LDA run on Ga3AlN4 in P-43m, +3% biaxial strain in the (110) plane finished: ρ = 5.329 g/cm3, average nearest-neighbour interatomic distance = 1.924 Å, shortest bond length from Ga to its first coordination sphere = 1.947 Å, maximum distance from Ga to its first-shell neighbors = 1.977 Å, out-of-plane strain normal to (110) = -1.477 %
PBEsol run on cubic AuSn in Pm-3m, No. 221 finished: ρ = 12.41 g/cm3, average nearest-neighbour interatomic distance = 3.016 Å, lattice parameter a = 3.483 Å, minimum distance from Au to any other atom = 3.016 Å [measured: AuSn (NiAs type, P63/mmc): density 11.6 g/cm³]
rev-vdW-DF2 run on trigonal Ge2Al2Se5 in P-3m1, No. 164 finished: ρ = 4.988 g/cm3, average nearest-neighbour interatomic distance = 2.648 Å, lattice parameter a = 3.801 Å, unit-cell parameter c = 15.81 Å, d_avg (Se site to first-shell neighbours) = 2.706 Å
PBEsol run on rhombohedral BaLa2FeO6 in R-3, No. 148 finished: ρ = 6.346 g/cm3, average nearest-neighbour interatomic distance = 2.074 Å, lattice parameter a = 6.158 Å, unit-cell parameter c = 13.55 Å, avg. NN distance at the Ba site (6 neighbors) = 2.594 Å
PBEsol run on trigonal In4GaAlSb6 in P3m1, No. 156 finished: ρ = 5.441 g/cm3, average nearest-neighbour interatomic distance = 2.742 Å, lattice parameter a = 4.510 Å, unit-cell parameter c = 22.30 Å, d_avg (Sb site to first-shell neighbours) = 2.768 Å
PBEsol run on ZrCoBi in F-43m, -0.75% uniaxial strain along [110] finished: ρ = 10.34 g/cm3, average nearest-neighbour interatomic distance = 2.647 Å, shortest bond length from Bi to its first coordination sphere = 2.651 Å, maximum distance from Bi to its first-shell neighbors = 2.661 Å, avg. transverse strain ε_T = 0.227 %
PBEsol run on antiperovskite Co4N, AFM, alternating (111) planes finished: ρ = 8.546 g/cm3, average nearest-neighbour interatomic distance = 1.973 Å
r2SCAN run on cubic PtBi2 finished: ρ = 13.12 g/cm3, average nearest-neighbour interatomic distance = 2.798 Å, lattice parameter a = 6.770 Å, minimum distance from Pt to any other atom = 2.798 Å [measured: density 13.526 g/cm³ (pyrite, 298 K), a = 6.696 Å (cubic beta phase, single crystal, X-ray diffraction)]
PBE run on TaSbS5 in I4mm finished: ρ = 3.173 g/cm3, average nearest-neighbour interatomic distance = 2.359 Å, lattice parameter a = 6.722 Å, unit-cell parameter c = 10.73 Å, avg. NN distance at the S site (2 neighbors) = 2.490 Å
PBEsol run on orthorhombic Ta2W3CN4 in Amm2, No. 38 finished: ρ = 15.77 g/cm3, average nearest-neighbour interatomic distance = 2.190 Å, lattice parameter a = 2.852 Å, cell parameter along the b axis = 2.893 Å, unit-cell parameter c = 25.05 Å, avg. NN distance at the W site (6 neighbors) = 2.188 Å
PBEsol run on cubic Cu6AsPO8 in P23, No. 195 finished: ρ = 5.847 g/cm3, average nearest-neighbour interatomic distance = 1.820 Å, lattice parameter a = 5.590 Å, avg. NN distance at the Cu site (4 neighbors) = 2.119 Å
PBE run on monoclinic PbSi5N8 in Pm, No. 6 finished: ρ = 4.680 g/cm3, average nearest-neighbour interatomic distance = 1.773 Å, lattice parameter a = 7.737 Å, cell parameter along the b axis = 3.017 Å, unit-cell parameter c = 7.931 Å, angle β between the conventional lattice vectors a and c = 118.2 degrees
PBE run on zinc-blende InP in F-43m, No. 216, -3% strain applied along the [110] axis finished: ρ = 4.646 g/cm3, average nearest-neighbour interatomic distance = 2.560 Å, shortest bond length from In to its first coordination sphere = 2.560 Å, maximum distance from In to its first-shell neighbors = 2.577 Å, avg. transverse strain ε_T = 0.789 % [measured: unstrained InP (F-43m): density 4.79 g/cm³ (300 K)]
PBE run on monoclinic CoPt2NiAl4 in Pm, No. 6 finished: ρ = 9.099 g/cm3, average nearest-neighbour interatomic distance = 2.468 Å, lattice parameter a = 5.210 Å, cell parameter along the b axis = 4.075 Å, unit-cell parameter c = 5.293 Å, angle β between the conventional lattice vectors a and c = 90.32 degrees
PBEsol run on orthorhombic TiNb2Si6 in C222, No. 21 finished: ρ = 5.228 g/cm3, average nearest-neighbour interatomic distance = 2.558 Å, lattice parameter a = 4.734 Å, cell parameter along the b axis = 8.227 Å, unit-cell parameter c = 6.560 Å, avg. NN distance at the Nb site (10 neighbors) = 2.685 Å
PBE run on trigonal HfZrTi2Mo8 in P3m1, No. 156 finished: ρ = 8.893 g/cm3, average nearest-neighbour interatomic distance = 2.761 Å, lattice parameter a = 5.355 Å, unit-cell parameter c = 8.518 Å, d_avg (Mo site to first-shell neighbours) = 2.851 Å
PBE+D3(BJ) run on HfTe2 in P-3m1 finished: ρ = 8.408 g/cm3, average nearest-neighbour interatomic distance = 2.870 Å, lattice parameter a = 3.882 Å, unit-cell parameter c = 6.564 Å, avg. NN distance at the Hf site (6 neighbors) = 2.870 Å [measured: a = 3.95, c = 6.69 Å (1T)]
r2SCAN+D3(BJ) run on monoclinic ordered AlSe0.75S0.25 in Cm, No. 8 finished: ρ = 3.252 g/cm3, average nearest-neighbour interatomic distance = 2.390 Å, lattice parameter a = 16.43 Å, cell parameter along the b axis = 3.693 Å, unit-cell parameter c = 6.394 Å, angle β between the conventional lattice vectors a and c = 97.36 degrees
PBEsol run on monoclinic Ag2H2OSe in Pm, No. 6 finished: ρ = 5.940 g/cm3, average nearest-neighbour interatomic distance = 1.566 Å, lattice parameter a = 4.204 Å, cell parameter along the b axis = 4.206 Å, unit-cell parameter c = 5.007 Å, angle β between the conventional lattice vectors a and c = 99.05 degrees
PBEsol run on GaAlSb2 in P3m1 finished: ρ = 4.880 g/cm3, average nearest-neighbour interatomic distance = 2.656 Å, lattice parameter a = 4.329 Å, unit-cell parameter c = 21.41 Å, avg. NN distance at the Sb site (4 neighbors) = 2.659 Å
PBEsol run on tetragonal CsNaPb2Cl6 in P4/mmm, No. 123 finished: ρ = 3.717 g/cm3, average nearest-neighbour interatomic distance = 3.012 Å, lattice parameter a = 5.586 Å, unit-cell parameter c = 11.21 Å, avg. NN distance at the Cl site (2 neighbors) = 2.798 Å
PBEsol run on orthorhombic TaW2 in Fmmm, No. 69 finished: ρ = 18.73 g/cm3, average nearest-neighbour interatomic distance = 2.726 Å, lattice parameter a = 3.183 Å, cell parameter along the b axis = 4.530 Å, unit-cell parameter c = 13.49 Å, avg. NN distance at the Ta site (8 neighbors) = 2.774 Å
PBEsol run on rock-salt TiN, +0.8% strain applied along the [001] axis finished: ρ = 5.492 g/cm3, average nearest-neighbour interatomic distance = 2.101 Å, shortest bond length from Ti to its first coordination sphere = 2.101 Å, maximum distance from Ti to its first-shell neighbors = 2.120 Å, avg. transverse strain ε_T = -0.118 % [measured: unstrained TiN (Fm-3m): density 5.43 g/cm³ (theoretical (fully dense) value)]
PBEsol run on ZrMo2NbN4 in Cmmm finished: ρ = 8.589 g/cm3, average nearest-neighbour interatomic distance = 2.169 Å, lattice parameter a = 6.172 Å, cell parameter along the b axis = 8.730 Å, unit-cell parameter c = 3.100 Å, avg. NN distance at the Mo site (6 neighbors) = 2.186 Å
PBE run on L12 Pt3Ga in Pm-3m, +4.5% uniaxial strain along [001] finished: ρ = 17.52 g/cm3, average nearest-neighbour interatomic distance = 2.746 Å, shortest bond length from Ga to its first coordination sphere = 2.746 Å, maximum distance from Ga to its first-shell neighbors = 2.829 Å, avg. transverse strain ε_T = -1.420 %
PBE run on orthorhombic TaCrN2 in Imm2, No. 44 finished: ρ = 11.16 g/cm3, average nearest-neighbour interatomic distance = 2.120 Å, lattice parameter a = 2.892 Å, cell parameter along the b axis = 5.501 Å, unit-cell parameter c = 4.878 Å, avg. NN distance at the Cr site (6 neighbors) = 2.147 Å
PBEsol run on cubic Li2HgSn in F-43m, No. 216 finished: ρ = 7.300 g/cm3, average nearest-neighbour interatomic distance = 2.909 Å, lattice parameter a = 6.718 Å, avg. NN distance at the Li site (8 neighbors) = 2.909 Å
PBEsol run on CuAuTe2 in R-3m finished: ρ = 10.00 g/cm3, average nearest-neighbour interatomic distance = 2.744 Å, lattice parameter a = 3.917 Å, unit-cell parameter c = 19.33 Å, avg. NN distance at the Au site (6 neighbors) = 2.848 Å
PBEsol run on rhombohedral TaHfC2 in R-3m, No. 166 finished: ρ = 13.76 g/cm3, average nearest-neighbour interatomic distance = 2.247 Å, lattice parameter a = 3.194 Å, unit-cell parameter c = 15.71 Å, avg. NN distance at the Hf site (6 neighbors) = 2.291 Å [measured: Ta0.5Hf0.5C (alloy, rock salt, Fm-3m): density 13.6 g/cm³ (X-ray diffraction)]
r2SCAN run on monoclinic Ta5VN3 in Cm, No. 8 finished: ρ = 14.28 g/cm3, average nearest-neighbour interatomic distance = 2.101 Å, lattice parameter a = 5.213 Å, cell parameter along the b axis = 9.108 Å, unit-cell parameter c = 4.889 Å, angle β between the conventional lattice vectors a and c = 91.35 degrees
PBE run on orthorhombic Pb2HfSnO6 in Pmm2, No. 25 finished: ρ = 9.321 g/cm3, average nearest-neighbour interatomic distance = 2.153 Å, lattice parameter a = 4.148 Å, cell parameter along the b axis = 8.244 Å, unit-cell parameter c = 4.208 Å, avg. NN distance at the Hf site (5 neighbors) = 2.068 Å
r2SCAN run on hexagonal GeO2 in P63/mmc, No. 194 finished: ρ = 2.788 g/cm3, average nearest-neighbour interatomic distance = 1.717 Å, lattice parameter a = 5.606 Å, unit-cell parameter c = 9.157 Å, avg. NN distance at the Ge site (4 neighbors) = 1.717 Å [measured: GeO2 (rutile structure, P42/mnm): density 6.279 g/cm³ (298 K)]